compound & space group & theory & result & experiment \\
\hline
vacancy-ordered double perovskite Cs2TeBr6 & Fm-3m & rev-vdW-DF2 & cell volume per atom 36 Å³ per atom & volume = 35.71 Å³/atom (diffraction) \\
tetragonal KO2 & I4/mmm & hybrid DFT (HSE06) & calculated E$_g$ (direct) 2.04 eV & - \\